- ordered Sc₄.₅Al₁.₅N in P3̄m1, #164, biaxially strained by +3% in the (0001) plane: DFT (LDA) density of states within about 0.4 eV of the Fermi level 0.819 states/eV per atom
- Mg₂ScN in R3̄m, #166: DFT-HSE06 shear modulus (Hill average) 30.47 GPa, Young's modulus (Hill average) 78.95 GPa, elastic constant C11 159.0 GPa, elastic constant C12 42.39 GPa, elastic constant C13 23.55 GPa, elastic constant C33 101.6 GPa
- Mn₆S₄SeTe in Cm, #8: DFT-PBEsol (remark: not the ground state) density of states within about 0.4 eV of the Fermi level 0.632 states/eV per atom, spin polarisation near the Fermi level -21.39 %, largest spin moment on one atom 4.179 μB
- MnFe4Co2Pd in I4/mmm: DFT-HSE06 (remark: doubtful: it includes the strain energy of another functional's geometry) formation energy -0.1 eV per atom
- MnAu9Cu2 in P4/mmm: PET-OMat-S (machine-learned potential) bulk modulus 133 GPa
- Pt3Fe2Ni2 in Imm2, at 15 GPa: DFT-PBEsol lattice constant a 2.633 Å, lattice constant b 3.476 Å, lattice constant c 18.56 Å, density 15.92 g/cm³, mean distance to the nearest neighbour 2.483 Å, mean distance from the Pt site to its 12 nearest neighbours 2.618 Å
- YB₂C in Pmma, #51: HISS theoretical band gap 0.0 eV
- NbV₂Ge in Ama2, #40, lattice parameters set to NbV₂Si values: DFT-r2SCAN mean distance to the nearest neighbour 2.445 Å, mean distance from the Ge site to its 12 nearest neighbours 2.702 Å
- Ti₄FeNi₃ in P4/mmm, #123: TM density of states within about 0.2 eV of the Fermi level 1.158 states/eV per atom
- C14H8Fe2N6O4S4 in P-1, at 8 GPa: HSE06+D3 (remark: doubtful) hole mass (harmonic mean over directions) 1.468 m_e
- Cs2SnBrCl3I2 in Cm: EV93 theoretical band gap 1.6 eV
- Hf₂MgC in Cmcm, #63: PET-OMAD-S (machine-learned potential) volume 17 Å³ per atom
- RuFe2AlC in P4/mmm, spins parallel: DFT-r2SCAN density of states within about 0.4 eV of the Fermi level 0.609 states/eV per atom, spin polarisation near the Fermi level -31.61 %, largest spin moment on one atom 2.127 μB
- NbSiC2 in R3m: r²SCAN-L formation energy 0.0 eV per atom
- MnFe₂Pt₂Pd₅ in P4mm, #99: PET-OMat-S (machine-learned potential) (remark: without LO-TO splitting) highest zone-center phonon frequency 245 cm⁻¹
- La₂Sb in I4/mmm, #139, biaxially strained by +2.4% in the (001) plane: DFT-PBEsol volume 32 Å³ per atom [experimental value: unstrained La2Sb (I4/mmm): volume 32.32 Å³/atom (diffraction)]
- Ni₅Ag₃ in Cmmm, #65: DFT-HSE06 density of states within about 0.2 eV of the Fermi level 0.299 states/eV per atom, spin polarisation near the Fermi level -17.14 %, largest spin moment on one atom 1.033 μB
- Nb₂SbO₇F in Cmmm, #65, biaxially strained by -1.5% in the (001) plane: DFT-r2SCAN (remark: doubtful) mean electron effective mass 0.37 electron masses
- Y₂Ga₂Ge₂N in I4/mmm, #139: PET-OMAD-S (machine-learned potential) lowest optical phonon at the zone centre (negative if imaginary) 70.66 cm⁻¹
- Nb₃VRh₄ in I4/mmm, #139: DFT-r2SCAN formation energy -0.4 eV per atom
- Ta₆MoW₄Ni in Imm2, #44: DFT-r2SCAN density 16.64 g/cm³, mean distance to the nearest neighbour 2.762 Å, lattice constant b 6.400 Å, lattice constant c 13.60 Å, mean distance from the Ni site to its 8 nearest neighbours 2.779 Å
- RbKNaSb in P3̄m1, #164: DFT-PBEsol bulk modulus 14 GPa
- CTe₂ in Cmce, #64: HSE06+D3 density 3.963 g/cm³, mean distance to the nearest neighbour 1.898 Å, lattice constant a 7.334 Å, lattice constant b 6.457 Å, lattice constant c 9.457 Å, mean distance from the Te site to its first shell of neighbours 1.898 Å
- TaRhCo2 in P4/mmm: DFT-r2SCAN formation energy -0.2 eV per atom